Calculated properties

| Crystal | Symmetry | Case | Theory | Remark | Result | measured |
|---|---|---|---|---|---|---|
| tetragonal GeSi$_{2}$N$_{4}$ | I-42d, tetragonal | - | HSE06@PBE | - | computed lowest direct bandgap 4.759 eV | - |
| orthorhombic AlYO$_{3}$ | Imma, orthorhombic | uniaxial strain ∥ [100]: -2.25% | r2SCAN | - | length of lattice vector a 5.085 Å; unit-cell edge length b 7.458 Å; c 5.261 Å; calculated density 5.456 g/cm3; average nearest-neighbor distance 1.949 Å; shortest bond length from Al to its first coordination sphere 1.863 Å | unstrained AlYO3 (Pnma): density 5.37 g/cm³ (298 K, Ce-activated) |
| orthorhombic AgBa$_{2}$Si$_{3}$ | Fddd, orthorhombic | - | PBE | - | length of lattice vector a 8.644 Å; unit-cell edge length b 14.98 Å; c 19.84 Å; calculated density 4.825 g/cm3; average nearest-neighbor distance 2.775 Å; shortest bond length from Ba to its first coordination sphere 3.385 Å | a = 8.613, b = 14.927, c = 19.639 Å (on the paper's own axes) |
| orthorhombic MoP | Cmcm, orthorhombic | - | PET-MAD-S 1.6 (machine-learned potential) | - | volume per atom 14 Å³ per atom | MoP (P-6m2): volume 14.35 Å³/atom (diffraction) |
| cubic LaFeO3 | Pm-3m | - | r2SCAN | - | net spin moment 0.9 Bohr magnetons per atom | LaFeO3 (orthorhombic perovskite, Pnma): saturation moment per atom 0.0088 μB (single crystal, in a saturating field, weak ferromagnetic moment of canted antiferromagnet, bulk) |
| orthorhombic Ga$_{2}$Ni$_{7}$Ti$_{4}$ | Pbam, orthorhombic | - | PBE | - | maximum site-projected spin moment 0.000 μ_B | - |
| trigonal Al$_{3}$In$_{2}$BN$_{6}$ | P3m1, trigonal | - | MACE-MPA-0 (machine-learned potential) | - | volume per atom 12 Å³ per atom | - |
| cubic FeCo$_{3}$ | Pm-3m, cubic | lattice fixed to that of Pt$_{3}$Fe | PBE | - | net spin moment 2.0 Bohr magnetons per atom | - |
| Zn4InGaO7 | P63/mmc | -1.2% biaxial strain in the (0001) plane | PBE | - | strain energy 2.799 meV per atom; average in-plane stress (tensile positive) -3.070 GPa | - |
| trigonal Al$_{2}$LuYO$_{6}$ | P-3m1, trigonal | uniaxial strain ∥ [0001]: +2.4% | MACE-MPA-0+D3(BJ) (machine-learned potential) | - | volume per atom 12 Å³ per atom | - |
| In4P2AsSb | P-42m | - | LDA | - | elastic stiffness c44 35.72 GPa; ν (Hill average) 0.301; Vickers hardness predicted by an empirical model 4.156 GPa; isotropic aggregate V$_{P}$ 4.239 km/s; S-wave velocity of the polycrystalline material 2.261 km/s; Debye temperature Θ$_{D}$ from the average sound velocity 248.6 K | - |
| monoclinic PtFeGeSi | P2$_{1}$, monoclinic | - | PBEsol | doubtful: it includes the strain energy of another functional's geometry | formation energy from the elements -0.3 eV/atom | - |